Comparing methods with experiment: volume

### C10H8Cl2MnN2 (Pban)
| source | value | notes |
|---|---|---|
| measured | 11.13 Å³/atom | 150 K, diffraction |
| r²SCAN+rVV10 | 10.86 Å³/atom | calculated |

### Ba5Yb8Zn4O21 (I4/m)
| source | value | notes |
|---|---|---|
| measured | 13.84 Å³/atom | diffraction |
| r2SCAN | 13.79 Å³/atom | calculated |
| HSE06 | 13.82 Å³/atom | calculated |

### C5H9LuN2O8 (C2221)
| source | value | notes |
|---|---|---|
| measured | 10.09 Å³/atom | 293 K, diffraction |
| r²SCAN+rVV10 | 9.87 Å³/atom | calculated |

### 6H-RbMgCl3 (P63/mmc)
| source | value | notes |
|---|---|---|
| measured | 25.54 Å³/atom | diffraction |
| r²SCAN+rVV10 | 25.01 Å³/atom | calculated |

### C12H12Ho2N2O16 (P-1)
| source | value | notes |
|---|---|---|
| measured | 10.04 Å³/atom | 298 K, diffraction |
| r²SCAN+rVV10 | 9.66 Å³/atom | calculated |

### CsU2(PO4)3 (P21/c)
| source | value | notes |
|---|---|---|
| measured | 16.63 Å³/atom | 100 K, diffraction |
| r²SCAN+U | 16.98 Å³/atom | calculated |

### β-Cu2P2O7
| source | value | notes |
|---|---|---|
| measured | 10.91 Å³/atom | diffraction |
| MACE-MPA-0 (machine-learned potential) | 11.85 Å³/atom | calculated |
| r2SCAN | 11.02 Å³/atom | calculated |
| PBEsol | 11.08 Å³/atom | calculated |
| CHGNet 0.3.0 (machine-learned potential) | 11.52 Å³/atom | calculated |
| vdW-DF3-opt2 | 11.18 Å³/atom | calculated |
| r²SCAN+U | 10.97 Å³/atom | calculated |
| vdW-DF | 11.76 Å³/atom | calculated |
| PBE | 11.76 Å³/atom | calculated |

### KErO2 (R-3m)
| source | value | notes |
|---|---|---|
| measured | 15.78 Å³/atom | diffraction |
| r2SCAN | 15.54 Å³/atom | calculated |
| SevenNet-l3i5 (machine-learned potential) | 16.06 Å³/atom | calculated |
| PET-OMat-S (machine-learned potential) | 16.03 Å³/atom | calculated |
| HSE06 | 15.63 Å³/atom | calculated |
| PBEsol | 15.53 Å³/atom | calculated |